First-principles data

| Compound | Symmetry | System | Method | Remark | Result | experiment |
|---|---|---|---|---|---|---|
| Zn2PI | P3m1 | - | PBEsol | - | calculated direct band gap 0.740 eV | - |
| Y2C2IBr | - | Cl substituting for Br in a sheet, 1 in 4 | SevenNet-0 (machine-learned potential) | - | energy of substitution -0.41 eV | - |
| silver(111) | - | 4.8 Å thick layer | SCC-DFTB (tight binding) | - | surface energy per unit area 1.04 J/m^2 | Ag (Fm-3m): mean surface energy = 1.14 J/m² (crystal-vapour) |
| TiCrSb2 | P-3m1 | (11-20) surface, 6.1 Å film | PBE | - | magnetic moment 0.76 μ_B/atom | - |
| delta′-NbN | P63/mmc | - | PBEsol | - | DOS within ~0.4 eV of EF 0.216 states/eV per atom | - |
| cesium lead iodide dibromide | P4/mmm | - | PBE | - | atomic volume 46.4 Å3/atom | - |
| KH | Fm-3m | (110) surface, 4.0 Å film | PBEsol | - | conduction band minimum below the vacuum level 0.94 eV | - |
| antimony selenide | Pnma | sheet, 1-layer | PBE+D3(BJ) | - | IP 5.17 eV | Sb2Se3 (orthorhombic, Pbnm setting, Pnma): ionisation energy = 5.13 eV ((100) face, XPS valence band edge and secondary electron cut-off) |
| LiCuClBr(11-20) | P3m1 | 3.9 Å thick layer | r²SCAN+D3(BJ) | - | IP 5.19 eV | - |
| rutile tin dioxide | - | - | PBE0@PBE | - | calculated maximum bandgap in the neighbourhood of the Fermi energy 3.449 eV; calculated electronic gap between occupied and empty levels 3.449 eV | band gap = 3.7 eV (rutile, 0 K) |
| Ga3P2Sb(010) | Imm2 | 18.2 Å thick layer | PBE | - | IP 4.54 eV | - |
| HfSiC2 | P1 | C-site N (site 6 of 8), 1-in-16 replacement | PBEsol | doubtful | energy of substitution -2.32 eV | - |